Computed values

In the lab, unstrained La2O3 (P-3m1) shows a highest zone-centre phonon of 408 cm⁻¹ (single crystal, Raman spectroscopy). When hexagonal La2O3 (-0.8% equibiaxial strain in (0001)) is calculated with DFT-PBEsol (remark: without LO-TO splitting), the highest phonon wavenumber at q = 0 (without LO–TO splitting) is 440 cm^-1. Measurements on BP (zinc blende, F-43m) find a highest zone-centre phonon of 794 cm⁻¹ (300 K, Raman scattering). We ran rev-vdW-DF2 on BP (P63/mmc) (remark: without LO-TO splitting) and found that its highest phonon wavenumber at q = 0 (without LO–TO splitting) is 961 cm^-1. We ran DFT (LDA) on ZnCl2 (R-3m) (in the unit cell of NiCl2) (remark: without LO-TO splitting) and found that its highest phonon wavenumber at q = 0 (without LO–TO splitting) is 292 cm^-1. When BiNaO3 (R3c) (in the unit cell of NaNbO3) is calculated with MACE-MPA-0 (machine-learned potential) (remark: without LO-TO splitting), the highest phonon wavenumber at q = 0 (without LO–TO splitting) is 717 cm^-1. In experiments on unstrained TiO2 (anatase, I41/amd), the highest zone-centre phonon is 639 cm⁻¹ (powder, Raman). We ran PET-MAD-S 1.6 (machine-learned potential) on anatase TiO2 (I4_1/amd) (ε_[001] = +2.4%, uniaxial) (remark: without LO-TO splitting) and found that its highest phonon wavenumber at q = 0 (without LO–TO splitting) is 617 cm^-1. We ran DFT-PBEsol on GeSi2 (P-3m1) (+1.2% equibiaxial strain in (0001)) (remark: without LO-TO splitting) and found that its highest phonon wavenumber at q = 0 (without LO–TO splitting) is 485 cm^-1. In the lab, NbYO4 (M fergusonite (monoclinic), C2/c) shows a highest zone-centre phonon of 832 cm⁻¹ (Raman-active modes only, Raman spectroscopy). We ran PET-OMat-S (machine-learned potential) on NbYO4 (P2_1/c) (remark: without LO-TO splitting) and found that its highest phonon wavenumber at q = 0 (without LO–TO splitting) is 782 cm^-1. When TiWO4 (Cmmm) is calculated with DFT-PBEsol (remark: without LO-TO splitting), the highest phonon wavenumber at q = 0 (without LO–TO splitting) is 691 cm^-1. In experiments on GeO2 (rutile, P42/mnm), the highest zone-centre phonon is 870 cm⁻¹ (single crystal, B2g, Raman). We ran DFT-PBE on ideal beta-cristobalite GeO2 (remark: without LO-TO splitting) and found that its highest phonon wavenumber at q = 0 (without LO–TO splitting) is 1054 cm^-1. When AlIrRuTi (P4mm) (+1.2% equibiaxial strain in (110)) is calculated with DFT-PBEsol (remark: without LO-TO splitting), the highest phonon wavenumber at q = 0 (without LO–TO splitting) is 397 cm^-1. When CoAl3 (P42/mnm) is calculated with SevenNet-l3i5 (machine-learned potential) (remark: without LO-TO splitting), the highest phonon wavenumber at q = 0 (without LO–TO splitting) is 427 cm^-1. When Ca2ZrTiO6 (P4mm) is calculated with rigid-ion Morse (force field) (remark: without LO-TO splitting), the highest phonon wavenumber at q = 0 (without LO–TO splitting) is 1016 cm^-1. When Zn4ScNaP4 (P2/m) is calculated with DFT-r2SCAN (remark: without LO-TO splitting), the highest phonon wavenumber at q = 0 (without LO–TO splitting) is 343 cm^-1. When AlGa2InSb4 (Pmm2) is calculated with PET-OMat-S (machine-learned potential) (remark: without LO-TO splitting), the highest phonon wavenumber at q = 0 (without LO–TO splitting) is 311 cm^-1. We ran DFT (LDA) on Al2NP (R3m) (remark: without LO-TO splitting) and found that its highest phonon wavenumber at q = 0 (without LO–TO splitting) is 651 cm^-1. We ran PET-OMAD-S (machine-learned potential) on ordered PtGe0.25Si0.75 (Cmc2_1) (remark: without LO-TO splitting) and found that its highest phonon wavenumber at q = 0 (without LO–TO splitting) is 402 cm^-1.